* B2 NiAl (Pm-3m): PW91 (remark: doubtful: it includes the strain energy of another functional's geometry) formation energy -0.7 eV/atom [experimental value: formation enthalpy -117 kJ/mol]
* Mo2Pt3Pd (Pmm2): GGA-PBEsol formation energy -0.3 eV/atom
* NbO8TaTi2 (C2/m, #12): GGA-PBEsol formation energy -2.9 eV/atom
* GeN8Si3Zr2 (R-3m, #166): r²SCAN (remark: doubtful: it includes the strain energy of another functional's geometry) formation energy -0.9 eV/atom
* Br12LiNaNb2 (Pc, #7), two-dimensional crystal, 1L: MACE-MPA-0+D3(BJ) (machine-learned potential) formation energy -1.3 eV/atom
* Ge2S9SiZn3, two-dimensional crystal: PET-OMAD-S (machine-learned potential) formation energy -0.4 eV/atom
* InNi3 (Pm-3m, #221): GGA-PBE formation energy -0.1 eV/atom [experimental value: InNi3 (P63/mmc): formation enthalpy -46.93 kJ/mol (298.15 K, experimental value quoted from Schmid)]
* As3Mg2Sn2 (R3m, #160): SevenNet-l3i5 (machine-learned potential) formation energy -0.2 eV/atom
* Zr2SSe3 (Cm), sheet, 1 layer: r2SCAN+D3(BJ) formation energy -1.6 eV/atom
* Zr2TiPtSi4 (Pm): PET-OMat-S (machine-learned potential) formation energy -0.7 eV/atom
* TaWS3Te (P3m1): optB86b-vdW (remark: doubtful: it includes the strain energy of another functional's geometry) formation energy -0.8 eV/atom
* N5Nb3 (Cmcm, #63): GGA-PBEsol formation energy -1.0 eV/atom
* S2Se2VW (P3m1, #156): r2SCAN+rVV10 (remark: doubtful: it includes the strain energy of another functional's geometry) formation energy -0.9 eV/atom
* TiW12Zr (Cmmm, #65): MACE-MPA-0 (machine-learned potential) formation energy 0.0 eV/atom
* normal spinel Mg2O4Sn: PW91 formation energy -2.3 eV/atom
* Td-Te2W: PET-OMat-S (machine-learned potential) (remark: doubtful: it includes the strain energy of another functional's geometry) formation energy -0.1 eV/atom [experimental value: formation enthalpy -38 kJ/mol (single crystal, 298.15 K, fluorine combustion calorimetry)]
* AlGaPSb (Cm, #8): r²SCAN (remark: doubtful: it includes the strain energy of another functional's geometry) formation energy -0.4 eV/atom
* AlN4Ti2Y (P-42m, #111): PET-MAD-S 1.6 (machine-learned potential) formation energy -1.5 eV/atom
* NiPdSi2 (Pmc2_1, #26): MACE-MPA-0 (machine-learned potential) formation energy -0.5 eV/atom
* Na2O3Zn2 (P4_32_12, #96): GGA-PBEsol formation energy -1.5 eV/atom
* LaPd5 (P6/mmm): r2SCAN+SOC (remark: doubtful: it includes the strain energy of another functional's geometry) formation energy -0.6 eV/atom
* N2O2WZr (Pc, #7): GGA-PBEsol formation energy -1.8 eV/atom
* Al2SSe (R3m, #160), two-dimensional crystal, 1L: PET-OMAD-S (machine-learned potential) (remark: doubtful: it includes the strain energy of another functional's geometry) formation energy -0.7 eV/atom
* CoFe5Ni2Pt2 (Pmm2, #25): GGA-PBEsol formation energy -0.1 eV/atom